{"formula": "Y2NiF8", "sg": "#12", "xc": "PBEsol+DMFT", "calculated band-gap energy [eV]": 7.75}
{"formula": "MoPt6Pd", "sg": "P4/mmm", "xc": "MS1", "calculated band-gap energy [eV]": 0.00}
{"formula": "SrLaAgIn", "sg": "#216", "case": "(110) slab, slab thickness = 11.0 Å", "xc": "r2SCAN+SOC", "calculated band-gap energy [eV]": 0.00}
{"formula": "WIr8", "sg": "#139", "case": "(001) slab, slab thickness = 5.8 Å", "xc": "HSE06", "calculated band-gap energy [eV]": 0.00}
{"formula": "GdS2", "sg": "#14", "case": "(001) slab, slab thickness = 11.6 Å", "xc": "HISS", "calculated band-gap energy [eV]": 2.30}
{"formula": "GaAl2N3", "sg": "Cc", "case": "(010) surface, 14.1 Å film", "experiment": "GaAl2N3 (alloy, P63mc): band gap 4.87 eV (film, optical transmittance and reflectance)", "xc": "PBEsol", "calculated band-gap energy [eV]": 2.44}
{"formula": "La2CoAlO6", "sg": "#148", "xc": "PBEsol", "calculated band-gap energy [eV]": 0.84}
{"formula": "CoPt", "sg": "P4/nmm", "case": "(001) surface, 14.4 Å film", "experiment": "bulk CoPt (P4/mmm): band gap 0 eV (metallic, no gap)", "xc": "r2SCAN", "calculated band-gap energy [eV]": 0.00}